DFT results

With r2SCAN meta-GGA, we obtain for TaIr5 [Cmmm] (+0.75% biaxial strain in the (001) plane) a first-shell Ta bond distance (max.) of 2.768 Å and a strain along the (001) plane normal of -0.622 %.

Calculations on Se4O9 [R-3, No. 148] (-3% (0001) biaxial strain) with rVV10 (remark: without LO-TO splitting) yield a highest Γ-point phonon frequency of 704 1/cm.

With MACE-MPA-0 (machine-learned potential), we obtain for tetragonal palladium monoxide [P42/mmc, No. 131] (uniaxial strain ε = +2% along [001]) a volume per atom of 12.9 Å³/atom. Experimentally, unstrained PdO (P42/mmc) has a volume of 12.23 Å³/atom (diffraction).

With rVV10, we obtain for SnGeSeTe [P21/m, No. 11] (uniaxial strain ε = +2% along [010]) (remark: without LO-TO splitting) a highest Γ-point phonon frequency of 182 1/cm.

Calculations on Cd2Zn2SSe2Te [Amm2, No. 38] with PET-OMat-S (machine-learned potential) yield a volume per atom of 27.2 Å³/atom.

Calculations on ScMgSe2 [P4/mmm, No. 123] with PET-OMat-S (machine-learned potential) yield a ΔH_f of -1.35 eV/atom.

Calculations on Ag3Au [I4/mmm, No. 139] with AM05 yield a volume per atom of 16.7 Å³/atom.

With r2SCAN meta-GGA, we obtain for V2TiCN2 [P3m1, No. 156] (remark: without LO-TO splitting) a highest Γ-point phonon frequency of 689 1/cm.